First-principles data

Crystal  Symmetry  Theory  Remark  Result  experiment
rocksalt potassium fluoride  -  r2SCANh  -  c33 78.3 GPa; c44 12.5 GPa; c66 12.5 GPa  C44 = 12.5 GPa (single crystal, 300 K)
lithium fluoride  -  r2SCANh  without LO-TO splitting  highest Γ-point phonon frequency 322 1/cm  highest zone-centre phonon = 305.2 cm⁻¹
gamma′-trinickel aluminide  No. 221  B3LYP  -  magnetic moment per atom 0.26 μ_B/atom  saturation moment per atom = 0.0563 μB (magnetization measurement)
monoclinic AuRbI₃  No. 12  r²SCAN  -  formation energy from the elements -0.79 eV/atom  -
Mn3B4  Immm  BEEF-vdW  -  cell volume per atom 8.0 Å3/atom  volume = 8.24 Å³/atom (diffraction)
B1 ytterbium arsenide  -  optB86b-vdW  -  bulk modulus 63 GPa  bulk modulus = 85 GPa (295 K, synchrotron powder X-ray diffraction under pressure)
B6O  R-3m  PBE0  -  formation energy from the elements -0.74 eV/atom  -
fluorite-type cobalt disilicide  -  r2SCAN+rVV10  -  longitudinal sound velocity 7.77 km/s; transverse sound speed cT 3.96 km/s; Debye temperature 566 K  Debye temperature = 510 K